Formula  Symmetry  System  Functional  Remark  Result  lab value
rhombohedral PdAu intermetallic  R-3m  -1.5% biaxial strain in the (10-10) plane, other dimensions held  PBE  -  DOS near EF (about ±0.2 eV) 0.628 states/eV per atom; Fermi velocity averaged over the Fermi surface 5.250 10⁵ m/s; strain energy Es 7.674 meV per atom; mean biaxial stress (tension positive) -5.093 GPa  -
rhombohedral yttrium indium nitride (Y3InN4)  R-3m  -1.2% biaxial strain in the (0001) plane  PBE  -  strain perpendicular to the (0001) plane 0.633 %  -
trigonal ZrS2 (zirconium disulfide)  P-3m1  -1.5% biaxial strain in the (0001) plane  PBE+D3(BJ)  -  a-axis length 3.579 Å; c 5.748 Å; mass density 4.045 g/cc; mean NN distance 2.546 Å; min. S–1NN distance 2.546 Å; distance from S to its farthest first-shell neighbor 2.546 Å  unstrained ZrS2 (CdI2 type, P-3m1): a = 3.68, c = 5.85 Å; unstrained ZrS2 (P-3m1): density 3.82 g/cm³ (pycnometry)
RbCrTa2O7  Pmc21  -  PBE+U  -  a-axis length 11.10 Å; cell parameter along the b axis 5.174 Å; c 5.407 Å  -
monoclinic W2MoSi4Ge2  C2  -  PET-OMAD-S (machine-learned potential)  -  cell volume per atom 14 Å^3/atom  -
trigonal ordered CrW0.5Mo0.5N2  P3m1  -  MACE-MPA-0 (machine-learned potential)  -  cell volume per atom 9 Å^3/atom  -
orthorhombic ordered Zr0.5Ti0.5Si2  F222  +2.4% biaxial strain in the (001) plane, other dimensions held  PBEsol  -  DOS near EF (about ±0.2 eV) 0.378 states/eV per atom  -
tetragonal Pt3Al intermetallic  I4/mcm  -  PBEsol  -  mass density 17.47 g/cc; mean NN distance 2.618 Å; a-axis length 5.456 Å; c 7.819 Å; shortest interatomic distance involving Pt 2.581 Å  Pt3Al (phase not stated): density 17.453 g/cm³ (X-ray)
TiS  P-6m2  -2% uniaxial strain along [0001]  PBE  doubtful  DOS near EF (about ±0.2 eV) 0.224 states/eV per atom  -
tetragonal calcium selenide (CaSe2)  I4/mmm  +2% uniaxial strain along [001]  rVV10  -  lowest optical phonon frequency at Γ (imaginary shown as negative) 24.62 cm-1  -
Ti2SSe3  P3m1  -  LDA  -  DOS near EF (about ±0.2 eV) 0.310 states/eV per atom  -
spinel cobalt rhodite  -  -  RPBE+U  -  magnetic moment per atom 0.4 μB per atom  -
cubic MgDy4Ni intermetallic  F-43m  -  PBE  -  formation energy -0.2 eV atom⁻¹  -
monoclinic ordered Cd0.25Zn0.75S0.75Se0.25  Cm  +1.6% biaxial strain in the (001) plane  r²SCAN  -  cell volume per atom 22 Å^3/atom  -
zinc-blende InP  F-43m  -  GW (G0W0 from PBE)  -  calculated E_gap 1.0 eV  band gap 1.35 eV (cubic (-43m))
monoclinic NbS2Cl2  C2/m  -3.6% uniaxial strain along [001]  r²SCAN  -  calculated smallest direct gap 1.586 eV  -
Mn2GaAl2Pb  P4mm  -  PBE  -  cell volume per atom 17 Å^3/atom  -
orthorhombic ordered W0.5Mo0.5Se2  Pmma  -  LDA  -  hole effective mass (harmonic mean over directions) 0.981 m_0  -
cubic Fe (iron)  Im-3m  +1.6% biaxial strain in the (001) plane, other dimensions held  PBE  -  magnetic moment per atom 2.1 μB per atom  unstrained Fe (Im-3m): saturation moment per atom 2.22 μB (magnetization)
ScB5N6  P-6m2  -  optB88-vdW  doubtful: it includes the strain energy of another functional's geometry  formation energy -0.4 eV atom⁻¹  -
monoclinic ordered Hf0.5Zr0.5Se2  P2_1/m  -  GLLB-SC  -  calculated E_gap 1.4 eV  -
Ge3Sn2SiN8  Pm  +3% uniaxial strain along [100]  PBEsol  -  strain energy Es 5.381 meV per atom; axial stress under uniaxial loading (tensile positive) 4.527 GPa  -
monoclinic ordered W0.75Mo0.25SSe  Cm  +4.5% shear strain between [001] and [010]  HSE06@PBE  -  calculated E_gap 1.2 eV  -
hexagonal ordered KBeAs0.5Sb0.5  P-6m2  -  PBEsol  -  cell volume per atom 25 Å^3/atom  -